DFT results

compound, space group, case, functional, remark, calculated energy band gap [eV], observed
trigonal TaV₂SiC₄, P3m1, -1% isotropic strain within the (101̄0) plane, HSE06 hybrid DFT, -, 0.00, -
tetragonal BaCaSn, P4/nmm, -, LDA (VWN), doubtful: the gap is so narrow that the bands may be crossed or inverted, 0.14, -
rhombohedral TiNb₂AlC₃, R3m, -, HSE06 hybrid DFT, -, 0.00, -
CoPdNi4, F-43m, -, HSE06 hybrid DFT, -, 0.00, -
15R-ZnS, R3m, +3.6% uniaxial strain along [11-20], GW (G0W0 from r²SCAN), -, 3.45, unstrained ZnS (phase not stated): band gap 3.8 eV (direct)
triclinic Zn₂GeSiBiSb₃, P1, -, HSE06 hybrid DFT, -, 0.45, -
MgTe, R-3m, "-3% uniaxial strain along [11-20], other dimensions held", CAM-B3LYP, -, 5.43, unstrained MgTe (phase not stated): band gap 3.49 eV
CaMoO4, I41/amd, -, rMS-RPBEl, -, 4.07, "CaMoO4 (I41/a): band gap 3.87 eV (powder, optical band gap)"